Computed values

| compound | symmetry | system | method | remark | result | observed |
|---|---|---|---|---|---|---|
| orthorhombic PbHgPt₁₀Si₂ | Pmmm | - | DFT-LDA | doubtful | density of states within about 0.4 eV of the Fermi level 0.427 states/eV per atom | - |
| MoAsI | R3m | sheet, 2 layers | PBE+D3(BJ) | - | mean distance to the nearest neighbour 2.632 Å; height between the outermost atoms 10.01 Å; mean spacing of the layers 6.417 Å | - |
| trigonal Zn₅Ni₅Ca₂ | P3̄m1 | - | GGA-PBEsol | - | lattice constant a 5.017 Å; lattice constant c 8.068 Å; density 6.614 g/cm³; mean distance to the nearest neighbour 2.523 Å; mean distance from Ca to its 19 nearest neighbours 3.138 Å | - |
| WMo2C3 | P-6m2 | neutral C vacancy (next to 6 Mo), 24-atom cell, from the pure elements | DFT-LDA | doubtful: it includes the strain energy of another functional's geometry | defect formation energy 2.69 eV | - |
| orthorhombic In₃NPAs | Imm2 | neutral Oᵢ, 30-atom supercell | GGA-PBEsol | - | largest shift of a host atom 0.621 Å | - |
| α-Co(0001) surface | - | t_film = 10.1 Å | PW91 | doubtful: it includes the strain energy of another functional's geometry | surface energy 2.13 J/m² | Co (β (HCP), P63/mmc): mean surface energy = 2.1 J/m² |
| orthorhombic NiCoGeSi(010) surface | Pmc2₁ | t_film = 11.8 Å | GGA-PBE | - | density of states within about 0.2 eV of the Fermi level 0.379 states/eV per atom | - |
| orthorhombic Ga₂Sc₄InYN₈ | C222 | - | GGA-PBE | - | density 5.585 g/cm³; mean distance to the nearest neighbour 2.219 Å; lattice constant a 6.471 Å; lattice constant b 9.014 Å; lattice constant c 6.474 Å; mean distance from Y to its 6 nearest neighbours 2.310 Å | - |
| r-BN | - | neutral V_B, 32-atom supercell, B-rich conditions | rev-vdW-DF2 | - | defect formation energy 10.08 eV | - |
| SrAu2O4 | I41/a | neutral Sr vacancy, 28-atom cell | GGA-PBEsol | - | net spin moment of the cell 2 μB; largest spin moment on one atom 0.133 μB | - |
| trigonal NiCo₂Si₆ | P3̄m1 | neutral Co_Ni, 36-atom supercell | GGA-PBE | doubtful | density of states within about 0.4 eV of the Fermi level 0.253 states/eV per atom | - |
| Sc₃Sb₅Te₁₂ | - | sheet | HSEsol | doubtful | ionization potential 5.46 eV | - |
| B1 MgS(001) surface | - | t_film = 15.5 Å | r2SCAN meta-GGA | doubtful: it includes the strain energy of another functional's geometry | surface energy 0.49 J/m² | - |
| CaZnCr4S8 | F-43m | - | GGA-PBE | - | mean electron mass 0.54 electron masses | - |
| SnZrTiS₆ | - | sheet | WC | - | ionization potential 6.26 eV | - |
| monoclinic CoIn₂Na₃O₆ | C2/m | - | GGA-PBEsol | - | shear modulus (Hill average) 62.05 GPa; Young's modulus (Hill average) 156.7 GPa; highest zone-centre vibration of the computed cell 510.4 cm⁻¹; energy of mixing from NaCoO2 and NaInO2 in the R-3m structure 54.81 meV/atom; Poisson's ratio (Hill average) 0.263; longitudinal speed of sound in a polycrystal 5.928 km/s | - |
| 2H-NbS2 | P63/mmc | sheet, 2 layers | PBE+D3(BJ) | - | cleavage energy 0.55 J/m² | - |
| wurtzite CdTe(101̄0) surface | - | t_film = 7.9 Å | HSE06@PBE | - | ionization potential 5.69 eV | CdTe (phase not stated): ionisation energy = 5.78 eV (p-type, quoted as hole affinity) |
| orthorhombic Ni₂Fe(110) surface | Pmmm | t_film = 8.1 Å | EAM (force field) | - | surface energy 1.67 J/m² | - |
| trigonal Zn₃SSeTe | P3m1 | neutral V_Zn (next to 1 S and 3 Te), 24-atom supercell | GGA-PBE | - | mean outward shift of the defect site's first shell of neighbours -0.183 Å; largest shift of a host atom 0.228 Å | - |
| monoclinic Zr₂Hf₄C₅N | Pm | - | GGA-PBE | doubtful: it includes the strain energy of another functional's geometry | energy of mixing from Hf2ZrN3 and Hf2ZrC3 in the P2/m structure -39.13 meV/atom | - |
| tetragonal TaRhO₄ | I4₁md | - | BLYP | - | calculated band gap 0.97 eV | - |
| SnGe4 | Imm2 | - | MACE-MPA-0 (machine-learned potential) | - | energy of formation 0.03 eV per atom | - |
| monoclinic ZrHfO₄(010) surface | P2₁/c | t_film = 7.3 Å | HSE06@PBE | - | electron affinity 3.09 eV | - |
| orthorhombic GaIn₂AlAs₂Sb₂ | Pmm2 | - | GGA-PBEsol | - | energy of formation -0.15 eV per atom | - |
| C40 MoSi₂ | - | Sb_Si, 1 of 18 replaced | r2SCAN meta-GGA | - | substitution energy 3.11 eV | - |
| orthorhombic TaCu₃Se₂S₂ | Cmm2 | - | GGA-PBEsol | - | energy of formation -0.56 eV per atom | - |
| α-AlLiO₂(112̄0) surface | - | t_film = 9.8 Å | rSCAN | - | ionization potential 6.11 eV | - |
| trigonal Mg₃P₂(112̄0) surface | P3̄m1 | t_film = 10.3 Å | GGA-PBEsol | - | ionization potential 4.40 eV | - |
| rhombohedral Bi₂Te₂S | R3m | - | PBE+D3(BJ) | - | volume 30.5 Å³ per atom | Bi2Te2S (R-3m): volume = 32.48 Å³/atom (diffraction) |
| triclinic TeSe₂ | P1 | - | DFT-LDA | - | volume 25.1 Å³ per atom | - |
| periclase (MgO) | - | - | DFT-LDA | - | energy of formation -3.14 eV per atom | formation enthalpy = -601.6 kJ/mol (298 K, microcrystal) |